Calculated properties

r2SCAN predicts that Sc3MgCo2 in P4/mmm has a K_0 of 72 GPa.
r2SCAN predicts that MgPtCd in P63/mmc has a K_0 of 104 GPa.
r2SCAN predicts that Y5Sb4S in C2/m has a K_0 of 67 GPa.
r²SCAN+rVV10 predicts that La3Ni in Pnma has a K_0 of 35 GPa.
r2SCAN gives CsCo3O6 in Cmcm a K_0 of 73 GPa.
r2SCAN gives V6C5 in P3112 a K_0 of 251 GPa.
r²SCAN+rVV10 predicts that Li2Si3O7 (lithium trisilicate) in Pbcm has a K_0 of 78 GPa.
r²SCAN+rVV10 gives kesterite-type CZTS a K_0 of 81 GPa. Experiment gives it a bulk modulus of 74 GPa (ordered kesterite, 300 K, high-pressure powder XRD).
r2SCAN gives RhZr7O16 in P1 a K_0 of 143 GPa.
r²SCAN+rVV10 gives Zr2Nb2Pt in I4/mmm a K_0 of 161 GPa.
r²SCAN+U predicts that cubic SrTiO3 in Pm-3m has a K_0 of 189 GPa. When it is measured, the bulk modulus is 183 GPa (cubic, polycrystal, 293 K, isotropic average from single-crystal data).
r²SCAN+rVV10 predicts that LiZr2(AsO4)3 in R-3c has a K_0 of 74 GPa.